First-principles data

NaBiHfTiO6 [F-43m] by r²SCAN → average volume per atom 12.5 A^3/atom
3R-moly disulfide [No. 160], -2% biaxial strain parallel to (0001) by PET-MAD-S 1.6+D3(BJ) (machine-learned potential) → average volume per atom 17.2 A^3/atom; vs observed: unstrained MoS2 (R3m): volume = 17.68 Å³/atom (diffraction)
spinel cobalt(II,III) sulfide by PET-MAD-S 1.6 (machine-learned potential) → average volume per atom 14.1 A^3/atom; vs observed: volume = 14.91 Å³/atom (diffraction)
NiAg [No. 187] by EAM (force field) → average volume per atom 14.5 A^3/atom
PbAl2ZrO6 [No. 121] by MACE-MPA-0 (machine-learned potential) → average volume per atom 10.8 A^3/atom
ordered YSc0.5In0.5N2 [No. 166], +3% biaxial strain parallel to (10-10) by GGA-PBE → average volume per atom 14.1 A^3/atom
In4NP2Sb [P-4m2] by PET-OMat-S (machine-learned potential) → average volume per atom 25.5 A^3/atom
WZ aluminium arsenide, ε_[1-100] = +0.75%, uniaxial by GGA-PBE → average volume per atom 23.7 A^3/atom; vs observed: unstrained AlAs (F-43m): volume = 22.67 Å³/atom (diffraction)
WN [P63mc], started as P63mc by PET-OMAD-S (machine-learned potential) → average volume per atom 10.0 A^3/atom; vs observed: WN (P-6m2): volume = 10.23 Å³/atom (diffraction)
K2CoC2O6 [Fdd2] by PBE+U → average volume per atom 15.6 A^3/atom
Fe6ZnSi [No. 10] by LDA → average volume per atom 11.0 A^3/atom
HgSiSb2 [No. 123] by GGA-PBEsol → average volume per atom 23.4 A^3/atom